compound  symmetry  theory  remark  result  experiment
tetragonal ordered FeIrMnAl0.5Ga0.5  P-4m2  PBEsol  -  ρ 11.35 g/cm3; mean nearest-neighbour distance 2.549 Å; average nearest-neighbor distance around Ga (CN = 8) 2.558 Å; average nearest-neighbor distance around Al (CN = 8) 2.554 Å  -
triclinic Mg6S4TeSe  P1  HSE06  -  ρ 2.680 g/cm3; mean nearest-neighbour distance 2.483 Å; lattice parameter a 7.135 Å; b-axis lattice constant 7.140 Å; cell parameter along the c axis 7.147 Å; average nearest-neighbor distance around Se (CN = 4) 2.551 Å  -
tetragonal Sr4In3AuN4  I4mm  r2SCAN  -  ρ 6.513 g/cm3; mean nearest-neighbour distance 2.248 Å; lattice parameter a 5.374 Å; cell parameter along the c axis 16.74 Å; average distance from In to the nearest atom 2.065 Å; average distance from Au to the nearest atom 2.103 Å  -
cubic Y2MnSe4  Fd-3m  PBEsol  -  ρ 4.891 g/cm3; mean nearest-neighbour distance 2.605 Å; lattice parameter a 11.42 Å; average nearest-neighbor distance around Se (CN = 4) 2.753 Å  -
post-perovskite CaRhO3  -  r2SCAN  -  ρ 5.689 g/cm3; mean nearest-neighbour distance 2.062 Å; lattice parameter a 3.114 Å; b-axis lattice constant 9.816 Å; cell parameter along the c axis 7.295 Å; average nearest-neighbor distance around Rh (CN = 6) 2.008 Å  a = 3.101, b = 9.855, c = 7.264 Å (powder X-ray diffraction, on the paper's own axes)
monoclinic CoIr5Cu2Al6  Pm  PBEsol  -  ρ 11.36 g/cm3; mean nearest-neighbour distance 2.559 Å; lattice parameter a 4.754 Å; b-axis lattice constant 2.749 Å; cell parameter along the c axis 14.73 Å; angle between the a and c axes of the conventional cell 96.27 deg  -
tetragonal Fe3Mo3Co  I4mm  r2SCAN  -  ρ 9.189 g/cm3; mean nearest-neighbour distance 2.566 Å; average nearest-neighbor distance around Fe (CN = 8) 2.563 Å; average nearest-neighbor distance around Mo (CN = 8) 2.598 Å  -
tetragonal Sr2PtAuAl12  I4/mmm  r2SCAN  -  ρ 4.580 g/cm3; mean nearest-neighbour distance 2.668 Å; lattice parameter a 6.137 Å; cell parameter along the c axis 17.16 Å; average nearest-neighbor distance around Pt (CN = 8) 2.560 Å; average nearest-neighbor distance around Au (CN = 8) 2.634 Å  -
monoclinic CaAgAuGeS4  C2  r2SCAN  -  ρ 4.916 g/cm3; mean nearest-neighbour distance 2.347 Å; average nearest-neighbor distance around Ag (CN = 5) 2.747 Å; average nearest-neighbor distance around Au (CN = 5) 2.793 Å  -
monoclinic Cd5HgS3TeSe2  Cm  r2SCAN  -  ρ 5.610 g/cm3; mean nearest-neighbour distance 2.596 Å; lattice parameter a 15.91 Å; b-axis lattice constant 4.317 Å; cell parameter along the c axis 10.24 Å; angle between the a and c axes of the conventional cell 105.6 deg  -
monoclinic Pd5PtSn8  P2/m  PBEsol  -  ρ 9.557 g/cm3; mean nearest-neighbour distance 2.699 Å; lattice parameter a 7.358 Å; b-axis lattice constant 4.253 Å; cell parameter along the c axis 9.627 Å; angle between the a and c axes of the conventional cell 104.7 deg  -
monoclinic CaSn2Bi2  P21/m  PBEsol  -  ρ 8.099 g/cm3; mean nearest-neighbour distance 3.273 Å; average nearest-neighbor distance around Bi (CN = 12) 3.495 Å  -
CsRbLiCdF6  F-43m  PBEsol  -  ρ 4.843 g/cm3; mean nearest-neighbour distance 2.291 Å; lattice parameter a 8.525 Å; average nearest-neighbor distance around Rb (CN = 12) 3.014 Å; average nearest-neighbor distance around Cs (CN = 12) 3.014 Å  -
rhombohedral Sc4Y4As4BiSb3  R3m  r2SCAN  -  ρ 5.810 g/cm3; mean nearest-neighbour distance 2.860 Å; lattice parameter a 8.257 Å; cell parameter along the c axis 20.47 Å; average nearest-neighbor distance around Sb (CN = 6) 3.008 Å; average nearest-neighbor distance around Bi (CN = 6) 3.029 Å  -
orthorhombic Ti5Ni3Pd3Al  Imm2  r2SCAN  -  ρ 7.401 g/cm3; mean nearest-neighbour distance 2.580 Å; lattice parameter a 4.148 Å; b-axis lattice constant 12.20 Å; cell parameter along the c axis 6.751 Å; average nearest-neighbor distance around Ni (CN = 13) 2.770 Å  -
orthorhombic Mg3BeC4N8  I222  PBEsol  -  ρ 1.985 g/cm3; mean nearest-neighbour distance 1.417 Å; lattice parameter a 4.656 Å; b-axis lattice constant 9.193 Å; cell parameter along the c axis 9.461 Å; average nearest-neighbor distance around Be (CN = 4) 1.727 Å  -
Zr8Sn2C4SbAs  Imm2  r2SCAN  -  ρ 7.102 g/cm3; mean nearest-neighbour distance 2.490 Å; lattice parameter a 3.428 Å; b-axis lattice constant 27.83 Å; cell parameter along the c axis 5.940 Å; average nearest-neighbor distance around Sb (CN = 12) 3.163 Å  -
orthorhombic U4SbPN4  Cmmm  PBEsol  -  ρ 11.55 g/cm3; mean nearest-neighbour distance 2.413 Å; lattice parameter a 5.321 Å; b-axis lattice constant 11.79 Å; cell parameter along the c axis 5.320 Å; average nearest-neighbor distance around Sb (CN = 22) 3.492 Å  -
ZrNbFe2AsP  Pmn21  r2SCAN  -  ρ 8.059 g/cm3; mean nearest-neighbour distance 2.401 Å; lattice parameter a 3.729 Å; b-axis lattice constant 6.313 Å; cell parameter along the c axis 7.032 Å; average nearest-neighbor distance around P (CN = 9) 2.497 Å  -
tetragonal BeCuAgCl4  I-4  PBEsol  -  ρ 3.476 g/cm3; mean nearest-neighbour distance 2.142 Å; lattice parameter a 5.664 Å; cell parameter along the c axis 9.597 Å; average nearest-neighbor distance around Cu (CN = 4) 2.294 Å; average nearest-neighbor distance around Ag (CN = 4) 2.542 Å  -
orthorhombic Al2InAs3  Cmc21  HSE06  -  ρ 4.433 g/cm3; mean nearest-neighbour distance 2.486 Å; lattice parameter a 12.31 Å; b-axis lattice constant 7.109 Å; cell parameter along the c axis 6.741 Å; average nearest-neighbor distance around In (CN = 4) 2.640 Å  -
monoclinic Ba3Hg2P4  C2/m  PBEsol  -  ρ 6.464 g/cm3; mean nearest-neighbour distance 2.743 Å; lattice parameter a 16.64 Å; b-axis lattice constant 4.478 Å; cell parameter along the c axis 6.987 Å; angle between the a and c axes of the conventional cell 112.4 deg  -
orthorhombic LiFeO2 (lithium iron(III) oxide)  Cmcm  PBEsol  doubtful  ρ 4.304 g/cm3; mean nearest-neighbour distance 2.060 Å; average nearest-neighbor distance around Fe (CN = 6) 2.027 Å  LiFeO2 (cubic, Fm-3m): density 4.368 g/cm³ (single crystal)
tetragonal Y8Ir6CuAu  I4/mmm  r2SCAN  -  ρ 10.76 g/cm3; mean nearest-neighbour distance 2.958 Å; lattice parameter a 4.813 Å; cell parameter along the c axis 28.33 Å; average nearest-neighbor distance around Au (CN = 14) 3.244 Å; average nearest-neighbor distance around Cu (CN = 14) 3.239 Å  -